First-principles data

| Compound | Symmetry | System | Functional | Remark | Result | measured |
|---|---|---|---|---|---|---|
| cubic BaSnO3 | Pm-3m | - | r2SCAN+rVV10 | - | calculated largest spacing between adjacent energy levels near the Fermi level 1.681 eV; calculated energy separation between the highest filled and lowest empty states 1.681 eV | band gap 2.99 eV (cubic perovskite, single crystal, 300 K, optical absorption) |
| α-PbO2-type GeO₂ | - | palladium at the germanium position (PdGe), 1-in-8 replacement | vdW-DF-C09 | - | calculated largest spacing between adjacent energy levels near the Fermi level 1.562 eV; calculated energy separation between the highest filled and lowest empty states 1.562 eV | undoped GeO2 (rutile, P42/mnm): band gap 4.68 eV |
| Pb₃S₂Te | No. 15 | silver at the lead position (AgPb) (site 1 of 2), 1-in-18 replacement | HSE | - | calculated largest spacing between adjacent energy levels near the Fermi level 1.036 eV; calculated energy separation between the highest filled and lowest empty states 0.000 eV | - |
| CsLiHgTe₂ | No. 119 | zinc at the lithium position (ZnLi), 1-in-5 replacement | r2SCAN+rVV10 | - | calculated largest spacing between adjacent energy levels near the Fermi level 0.912 eV; calculated energy separation between the highest filled and lowest empty states 0.000 eV | - |
| C40 WSi₂ | - | platinum at the tungsten position (PtW), 1-in-9 replacement | HSE | - | calculated largest spacing between adjacent energy levels near the Fermi level 0.204 eV; calculated energy separation between the highest filled and lowest empty states 0.204 eV | WSi2 (hexagonal, P6222): band gap 0.4 eV (film, resistivity vs temperature) |
| InGaB₂P₄ | No. 38 | - | OFR2 | - | calculated largest spacing between adjacent energy levels near the Fermi level 0.256 eV; calculated energy separation between the highest filled and lowest empty states 0.256 eV | - |
| cotunnite-type CaF₂ | - | tungsten at the calcium position (WCa), 1-in-8 replacement | DSH | doubtful | calculated largest spacing between adjacent energy levels near the Fermi level 5.666 eV | undoped CaF2 (Fm-3m): band gap 12.0 eV (298 K) |
| Fr₂HCl | No. 166 | neutral chlorine vacancy defect (VCl), 28-site supercell | HSE | - | calculated largest spacing between adjacent energy levels near the Fermi level 2.611 eV; calculated energy separation between the highest filled and lowest empty states 0.533 eV; net spin magnetization integrated over the cell 1 Bohr magnetons; highest spin moment of any atom 0.017 Bohr magnetons | - |